Calculated properties

PBEsol gives In8SeS4Te3 (Cmm2) (+1.5% uniaxial strain along [001]) a lattice parameter a of 6.749 Å, a cell parameter along the b axis of 11.39 Å, a c of 11.38 Å, a mass per unit volume of 5.728 g/cm^3, an average nearest-neighbour interatomic distance of 2.769 Å and a minimum first-shell coordination distance d_min of In of 2.499 Å.
SevenNet-0 (machine-learned potential) predicts that CrNiO2 (P3m1) has a wavenumber of the lowest-lying optical phonon at the Brillouin zone centre (negative if imaginary) of -71.88 cm-1.
SevenNet-0 (machine-learned potential) predicts that AlInO₃ (No. 161) (under biaxial strain of +2.25% in the (0001) plane) has an energy difference ΔE with respect to the unstrained lattice of 12.78 meV per atom and a ⟨σ_∥⟩ (tension positive) of 8.410 GPa.
LDA gives Cd₂AgAu (No. 225) a computed band-gap energy of 0.0 eV.
LDA gives trizinc diphosphide (No. 224) (remark: doubtful: it includes the strain energy of another functional's geometry) an enthalpy of formation of 0.0 eV/atom. In the lab, Zn3P2 (P42/nmc) shows a formation enthalpy of -160 kJ/mol, or -0.33 eV/atom (298 K, thermochemical tables).
PET-OMAD-S+D3(BJ) (machine-learned potential) gives TiAsCl (P3m1) (-1% biaxial strain in the (0001) plane) a mean atomic volume of 18 Å³/atom.
r2SCAN+rVV10 gives CdSnS₂ (No. 8) a computed lowest direct band-gap energy E_dir of 1.148 eV.
EAM (force field) predicts that Co₂PdPt (No. 12) has a mean atomic volume of 13 Å³/atom.
PBE predicts that BiNi₅As (No. 227) has a maximum atom-resolved spin moment of 0.000 Bohr magnetons.
PBEsol gives ZnN₂H₄Te (No. 4) a wavenumber of the lowest-lying optical phonon at the Brillouin zone centre (negative if imaginary) of 40.96 cm-1.
HSE06@PBE gives W₄SSe₇ (No. 156) (uniaxially strained by -1% along [112̄0]) a computed band-gap energy of 1.2 eV.
HSE06 predicts that K2TlScBr6 (Fm-3m) (at 8 GPa) has a computed lowest direct band-gap energy E_dir of 2.634 eV.